Simulation summary

According to r2SCAN meta-GGA, Ca<sub>3</sub>Au<sub>7</sub>Sn<sub>2</sub>Ge<sub>2</sub> (Imm2) has an atomic volume of 21 A^3/atom.

According to r²SCAN+rVV10, ScTe<sub>3</sub> (P2<sub>1</sub>/m) has an atomic volume of 30 A^3/atom.

According to r2SCAN meta-GGA, Sr<sub>9</sub>Sn<sub>3</sub>O<sub>2</sub> (P-3m1) has an atomic volume of 31 A^3/atom.

At the r2SCAN meta-GGA level, YHf2N3 (P-3m1) shows an atomic volume of 12 A^3/atom.

At the HSE06 hybrid DFT level, Ag<sub>2</sub>InBS<sub>4</sub> (I-4) shows an atomic volume of 20 A^3/atom.

According to HSE06 hybrid DFT, CaAu<sub>2</sub>O<sub>4</sub> (I4<sub>1</sub>/a) has an atomic volume of 13 A^3/atom. When it is measured, the volume is 12.86 Å³/atom (diffraction).

At the r2SCAN meta-GGA level, Co<sub>7</sub>Ga<sub>3</sub> (C2/m) shows an atomic volume of 12 A^3/atom.

According to r²SCAN+U, MnGaSbO5 (Pbam) has an atomic volume of 11 A^3/atom.

According to r2SCAN meta-GGA, Zr3O3N2 (Cmcm) has an atomic volume of 14 A^3/atom.

According to r2SCAN meta-GGA, Pd<sub>6</sub>BeSb<sub>2</sub> (P-62m) has an atomic volume of 16 A^3/atom.

According to r2SCAN meta-GGA, BaMg<sub>2</sub>S<sub>3</sub> (Immm) has an atomic volume of 23 A^3/atom.

According to r²SCAN+rVV10, stannite-type Cu<sub>2</sub>ZnSiTe<sub>4</sub> has an atomic volume of 26 A^3/atom.

According to OFR2, TiNb4C4 (I4/m) has an atomic volume of 12 A^3/atom.

According to r2SCAN meta-GGA, CaTm<sub>3</sub>Mn<sub>4</sub>Si<sub>4</sub> (P4mm) has an atomic volume of 19 A^3/atom.

At the r2SCAN meta-GGA level, Lu<sub>2</sub>MnSe<sub>4</sub> spinel shows an atomic volume of 26 A^3/atom.

At the rev-vdW-DF2 level, Na<sub>2</sub>AuBi (Cmcm) shows an atomic volume of 27 A^3/atom.